At the PBE+rVV10L level, a sheet of WMoS4 in Cm (1 layer) shows an electron affinity χ of 4.02 eV.
At the LDA level, the lithium antimonide(11-20) surface in P63/mmc (d_slab = 4.6 Å) shows an electron affinity χ of 2.78 eV. When Li3Sb (hexagonal, P63/mmc) is measured, the electron affinity is 2.9 eV (n-type).
At the PBE+D3(BJ) level, a freestanding sheet of MoCrO5S in Pm (2L) (remark: doubtful) shows an electron affinity χ of 7.25 eV.
At the PBE level, the monoclinic lithium metazirconate(010) surface in C2/c (d_slab = 13.6 Å) shows an electron affinity χ of 2.48 eV.
At the PBE level, the BeCd2SSe2(010) surface in Imm2 (d_slab = 12.3 Å) shows an electron affinity χ of 4.04 eV.
At the HSE06+D3(BJ) level, the LiAsSe2(010) surface in Cc (d_slab = 13.5 Å) shows an electron affinity χ of 4.43 eV.
According to LDA, the magnesium tantalate(100) surface in P42/mnm (d_slab = 4.7 Å) has an electron affinity χ of 5.07 eV.
At the r2SCAN+D4 level, a freestanding sheet of indium monoselenide in R3m (2L) shows an electron affinity χ of 4.43 eV. As measured, InSe (layered, R3m) has an electron affinity of 4.45 eV (few layers).
At the PBE level, the (001) surface of monoclinic ZrO2 in P21/c (5.2 Å film) shows an electron affinity χ of 3.01 eV. Experimentally, ZrO2 (phase not stated) has an electron affinity of 2.5 eV.
At the PBE+D3 level, the (11-20) surface of wurtzite GaSb in P63mc (12.8 Å film) shows an electron affinity χ of 3.79 eV. In experiments on GaSb (zinc blende, F-43m), the electron affinity is 4.06 eV.
According to revTPSS, the aluminium tantalate(010) surface in C2/c (d_slab = 15.0 Å) has an electron affinity χ of 3.84 eV.
According to PBE+D3(BJ), the InGaAlSb3(11-20) surface in P3m1 (d_slab = 4.4 Å) has an electron affinity χ of 3.73 eV.
At the PBE0@PBE level, the lithium orthothiophosphate(100) surface in I-42m (d_slab = 8.3 Å) shows an electron affinity χ of 2.90 eV.
According to PBEsol, the Sr2PdO3(001) surface in Immm (d_slab = 12.7 Å) has an electron affinity χ of 2.55 eV.
According to PBEsol, the ordered Zr0.5Ti0.5O2(001) surface in P2/c (d_slab = 7.6 Å) has an electron affinity χ of 3.71 eV.
At the PBEsol level, the (010) surface of HfSiO4 in Cmmm (6.5 Å film) shows an electron affinity χ of 5.31 eV.
According to PBE0@PBE, the wurtzite beryllia(10-10) surface (d_slab = 7.0 Å) has an electron affinity χ of 0.81 eV. In experiments on BeO (P63mc), the electron affinity is 1.5 eV.
According to PBE+D3(BJ), a freestanding sheet of 4H-cadmium(II) iodide in P63mc (1L) has an electron affinity χ of 3.85 eV.
According to PBE+D3(BJ), the AlGa2N3(100) surface in Imm2 (d_slab = 4.7 Å) has an electron affinity χ of 4.00 eV.
At the LDA level, the thortveitite-type manganese pyrovanadate(010) surface (d_slab = 4.3 Å) shows an electron affinity χ of 4.59 eV. When Mn2V2O7 (phase not stated) is measured, the electron affinity is 3.9 eV (intrinsically n-doped film, UPS and optical gap).
At the PBE level, the AgCuGeSe3(010) surface in Cm (d_slab = 6.2 Å) shows an electron affinity χ of 4.47 eV.
According to PBE, a freestanding sheet of WSSe in P3m1 (1L) (remark: doubtful) has an electron affinity χ of 4.05 eV.
According to LDA, the PbSnSSe(11-20) surface in R3m (d_slab = 6.4 Å) has an electron affinity χ of 4.11 eV.
According to SCAN, a sheet of HfS3 has an electron affinity χ of 4.82 eV.
At the PBEsol level, the (11-20) surface of Na3LiS4 in P-6m2 (10.8 Å film) shows an electron affinity χ of 3.13 eV.
At the HSE06@PBE level, the aluminium phosphate(100) surface in I-4 (d_slab = 7.6 Å) shows an electron affinity χ of 4.18 eV.
At the LDA level, a sheet of Zr2N2ClBr in R3m (1 layer) (remark: doubtful) shows an electron affinity χ of 5.12 eV.
According to PBE+D3(BJ), the lithium chloride(11-20) surface in P63mc (d_slab = 9.8 Å) has an electron affinity χ of 1.70 eV.
At the LAK level, the CuPt-type In0.5Al0.5P(11-20) surface (d_slab = 8.1 Å) shows an electron affinity χ of 3.87 eV.
According to SCAN, the (010) surface of Ga2Al3P2As3 in Cm (5.9 Å film) has an electron affinity χ of 5.08 eV.
According to LDA, the Ag2HgSiTe4(100) surface in I-42m (d_slab = 15.5 Å) has an electron affinity χ of 4.88 eV.
According to PBEsol, a thin film exposing the (110) face of stannic oxide (approximately 7 Å thick) has an electron affinity χ of 5.35 eV.